Calculated properties

- Hf3N2 (#160): r2SCAN density of states within about 0.2 eV of the Fermi level 0.530 states/eV per atom, Drude plasma energy (mean over directions) 3.241 eV, Drude plasma energy (in the basal plane) 2.950 eV, Drude plasma energy (along c) 3.756 eV, resistivity times mean free path, ρλ (mean over directions) 17.65 10⁻¹⁶ Ω m², resistivity times mean free path, ρλ (in the basal plane) 22.29 10⁻¹⁶ Ω m²
- lanthanum(II) bromide (#160), +1.2% isotropic strain within the (0001) plane: LDA (remark: doubtful: the average over energy may be far from the value at the Fermi level itself, and can even change the other way) density of states within about 0.2 eV of the Fermi level 1.515 states/eV per atom
- CaLa2Ru (#123): r2SCAN density of states within about 0.2 eV of the Fermi level 0.976 states/eV per atom, Drude plasma energy (mean over directions) 2.898 eV, Drude plasma energy (in the basal plane) 3.046 eV, Drude plasma energy (along c) 2.578 eV, resistivity times mean free path, ρλ (mean over directions) 22.10 10⁻¹⁶ Ω m², resistivity times mean free path, ρλ (in the basal plane) 19.54 10⁻¹⁶ Ω m²
- CoHfZn (#63), under uniaxial strain of +0.75% in the [100] direction: WC density of states within about 0.2 eV of the Fermi level 0.542 states/eV per atom
- Hf3N4Sc2 (#164): PBEsol (remark: doubtful: the average over energy may be far from the value at the Fermi level itself, and can even change the other way) density of states within about 0.2 eV of the Fermi level 0.320 states/eV per atom
- BaVNiP2 (I-4m2), -0.8% biaxial strain in the (110) plane: PBEsol density of states within about 0.2 eV of the Fermi level 0.453 states/eV per atom, spin polarisation near the Fermi level 48.18 %, largest spin moment on one atom 0.853 μB, energy relative to the unstrained cell 1.261 meV/atom, mean in-plane stress, positive in tension -1.378 GPa
- MgTaCu2 (P4/mmm): LDA density of states within about 0.2 eV of the Fermi level 0.608 states/eV per atom, mean Fermi velocity 5.586 10⁵ m/s
- MnSn2 (Pnnm): PBEsol (remark: not the ground state) density of states within about 0.2 eV of the Fermi level 0.679 states/eV per atom, spin polarisation near the Fermi level -33.66 %, largest spin moment on one atom 2.921 μB [experimental value: MnSn2 (I4/mcm): ordered moment 2.33 μB (for Mn, neutron diffraction)]